DFT results

With HSE06, we obtain for HfNbC2 in R-3m (+3% biaxial strain in the (11-20) plane, other dimensions held) an average electron speed at the Fermi level of 7.089 10⁵ m/s.
Calculations on Au1 Pd3 W2 in Pmm2, no. 25 with r²SCAN yield a wavenumber of the lowest-lying optical phonon at the Brillouin zone centre (negative if imaginary) of 69.88 1/cm.
With LDA, we obtain for Ga1 Hf1 In1 Mg1 O6 in R3, no. 146 a calculated Eg of 2.95 eV.
Calculations on Mg1 S1 Se4 Te1 Zn5 in Cm, no. 8 with r²SCAN yield a mean atomic volume of 23.7 A^3/atom.
With r²SCAN, we obtain for anatase-type ZrO2 (+2.4% equibiaxial strain in (110), other strain components zero) a strain energy of 18.43 meV atom⁻¹ and a mean biaxial stress (tension positive) of 8.517 GPa.
With r²SCAN, we obtain for Al1 Co4 Ge1 In2 in Pmmm, no. 47 ((001) plane strained biaxially by +1.5%) (remark: without LO-TO splitting) a maximum zone-center phonon frequency (no LO-TO splitting) of 279 1/cm.
With PBEsol, we obtain for ordered Zn0.5Hg0.5Se in P3m1, no. 156 (remark: without LO-TO splitting) a maximum zone-center phonon frequency (no LO-TO splitting) of 220 1/cm.
Calculations on ordered BeSe0.4Te0.6 in I-4m2, no. 119 with PBEsol yield a K0 of 67 GPa.
Calculations on Ga1 In1 Te5 in Cmc21, no. 36 with LDA (remark: doubtful: it includes the strain energy of another functional's geometry) yield an E_f of -0.17 eV/atom.
With RS-DDH, we obtain for La1 O3 Sc1 in P21/m, no. 11 a calculated smallest valence-to-conduction band gap at the same k-point of 6.163 eV. Experimentally, La1 O3 Sc1 (Pnma) has a band gap of 6.0 eV (onset of optical conductivity).
Calculations on Nb3Al2 in P4/mbm with MACE-MPA-0 (machine-learned potential) yield a mean atomic volume of 17.2 A^3/atom.
Calculations on Ca6 Ge1 O8 in Fm-3m, no. 225 with AM05 (remark: doubtful: it includes the strain energy of another functional's geometry) yield an E_f of -2.70 eV/atom.
With PET-OMAD-S (machine-learned potential), we obtain for rock-salt SnSb in Fm-3m a mean atomic volume of 28.1 A^3/atom. In the lab, it shows a volume of 28.79 Å³/atom (diffraction).
With r²SCAN, we obtain for Al2 Mo1 Pt1 in P4/mmm, no. 123 (-3% equibiaxial strain in (001), other strain components zero) an average nearest-neighbor distance ⟨dNN⟩ of 2.628 Å, a min. Pt–1NN distance of 2.628 Å and a largest Pt–ligand distance in the first coordination shell of 3.360 Å.
Calculations on α-OsP4 with LDA yield a mean atomic volume of 15.1 A^3/atom.
Calculations on ordered AlP0.6As0.4 in I-4m2, no. 119 with PBEsol yield an elastic stiffness c13 of 61.30 GPa, an elastic stiffness c33 of 118.9 GPa, an elastic stiffness c44 of 55.90 GPa, a ν_VRH of 0.273, an empirical-model Hv of 6.520 GPa and a longitudinal sound velocity vl (polycrystalline) of 6.869 km s⁻¹.
With r²SCAN, we obtain for La2PtMgN in P4/mmm a mean atomic volume of 21.5 A^3/atom.
With HSE06, we obtain for NbCo4Ag in F-43m (remark: doubtful) an E_f of 0.00 eV/atom.
With PET-MAD-S 1.6 (machine-learned potential), we obtain for Ba2AuO2Cl in R-3m a Hill shear modulus of 13.22 GPa, a Young's modulus (Voigt–Reuss–Hill average) of 36.01 GPa, an elastic stiffness c11 of 71.56 GPa, an elastic stiffness c12 of 38.95 GPa, an elastic stiffness c13 of 30.12 GPa and an elastic stiffness c33 of 56.09 GPa.
Calculations on Cd1 Ga1 S1 Sb1 in R3m, no. 160 ((11-20) plane strained biaxially by -2.4%) with HSE06 yield a calculated smallest valence-to-conduction band gap at the same k-point of 0.886 eV, a strain energy of 12.01 meV atom⁻¹ and a mean biaxial stress (tension positive) of -2.747 GPa.
With HSE06, we obtain for IrPdO2 in R-3m a wavenumber of the lowest-lying optical phonon at the Brillouin zone centre (negative if imaginary) of 143.3 1/cm.
Calculations on B20 RuGe ((111) plane strained biaxially by +2.25%) with r²SCAN yield a unit cell dimension a of 4.908 Å, a density of 9.769 g/cc, an average nearest-neighbor distance ⟨dNN⟩ of 2.458 Å, a min. Ru–1NN distance of 2.428 Å, a largest Ru–ligand distance in the first coordination shell of 3.038 Å and an ε⊥ (normal to the (111) plane) of -1.232 %. Experimentally, unstrained RuGe (P213) has a = 4.847 Å (X-ray diffraction).
With mTASK, we obtain for low cristobalite (SiO2) a calculated Eg of 9.37 eV. Experimentally, SiO2 (phase not stated) has a band gap of 8.95 eV.
With LDA, we obtain for ordered Mg0.5Cd0.5Te in Pmc21, no. 26 a mean atomic volume of 33.0 A^3/atom.